tetragonal RuNb, 6 GPa / PBEsol / V/N 15.1 Å^3/atom; vs measured: RuNb (P4/mmm) at ambient pressure: volume 15.88 Å³/atom (diffraction)
Ni2InGe (Fm-3m) / PBEsol / theoretical density 9.194 g/cm³ / avg. NN distance rNN 2.615 Å / cell length a 6.039 Å / mean distance d_avg of the 8 nearest atoms from the In site 2.615 Å
FeB₂ (iron diboride) (P6/mmm), +1.2% [0001] uniaxial strain / PBEsol / average lateral strain -0.326 %
ordered Hf₀.₅Zr₀.₂₅Ti₀.₂₅O₂ (C222) / PBEsol / ΔEf -3.48 eV atom⁻¹